Computed values

formula & symmetry & case & experimental value & functional & remark & result \\
\hline
In6PN5 & P31m, No. 157 & (10-10) slab, 5.5 Å thin film & - & DFT-PBEsol & - & E_surf 1.35 J/m² \\
double perovskite Sr2ZnWO6 & P21/c, No. 14 & (010) slab, 11.4 Å thin film & - & DFT-PBE & - & ionization potential 5.74 eV \\
GeSb2Te4 & R-3m, No. 166 & - & - & TPSS & - & mean density of states in a window of roughly ±0.4 eV centred on EF 0.460 states/eV per atom \\
Sb2Te2Se & - & sheet & - & PBE+D3 & - & ionization potential 5.03 eV \\
Sb3As5O12 & P1 & - & - & rSCAN & doubtful: it includes the strain energy of another functional's geometry & formation energy per atom -1.35 eV atom⁻¹ \\
GaP & - & (110) slab, 5.8 Å thin film & surface energy = 1.9 J/m² (zinc-blende, (110) face) & DFT-PBEsol & - & E_surf 0.92 J/m² \\
InBi & P4/nmm & (100) surface, 12.2 Å film & - & DFT-PBEsol & - & E_surf 0.50 J/m² \\
zircon-type YVO4 & - & (100) slab, 10.7 Å thin film & - & PET-MAD-S 1.6 (machine-learned potential) & - & E_surf 0.64 J/m² \\
Ta2Si & I4/mcm, No. 140 & (101) slab, 3.9 Å thin film & - & DFT-PBE & doubtful: it includes the strain energy of another functional's geometry & E_surf 2.58 J/m² \\
Ru2Sb2TeS & P21, No. 4 & (001) slab, 12.0 Å thin film & - & PET-MAD-S 1.6 (machine-learned potential) & - & E_surf 1.59 J/m² \\
TiSiC2 & Cm, No. 8 & P incorporated on the C sublattice (site 8 of 8), 1 out of 24 & - & DFT-r2SCAN & - & total spin magnetic moment of the cell 1 μ_B; largest single-site spin moment (m_max) 0.101 μ_B \\
MgMnGe & P4/nmm, No. 129 & - & a = 3.963, c = 6.55 Å (diffraction) & DFT-PBE & - & unit-cell edge length a 3.888 angstrom; lattice constant c 6.512 angstrom; density 5.125 g cm⁻³; mean nearest-neighbor separation 2.594 angstrom; separation of the closest pair of atoms 2.489 angstrom \\